Compound & Space group & Method & Remark & Cell volume per atom [Å³/atom] & measured \\
\hline
tetragonal K2TaCl6 & I4/mmm & PET-OMat-S (machine-learned potential) & - & 28.8 & K2TaCl6 (Fm-3m): volume = 27.72 Å³/atom (293 K, diffraction) \\
monoclinic In4Ga4As6SbP & Pm & SevenNet-l3i5 (machine-learned potential) & - & 27.1 & - \\
orthorhombic HfTi2N3 & Immm & PET-MAD-S 1.6 (machine-learned potential) & - & 10.3 & - \\
Cu3Au-type Ni3Pt & - & DFT (PBEsol) & - & 11.7 & - \\
monoclinic ScBN2 & C2/m & PET-OMat-S (machine-learned potential) & - & 9.4 & - \\
orthorhombic InGa3As4 & Amm2 & DFT (r2SCAN) & - & 24.2 & - \\
BaYbPBr & R3m & PET-OMat-S (machine-learned potential) & doubtful: it relaxed to a cell whose proportions differ from the given one's by over 8% & 29.4 & - \\
monoclinic Cu2GeSe3 & Cc & DFT (PBEsol) & - & 21.3 & volume = 21.48 Å³/atom (293 K, diffraction) \\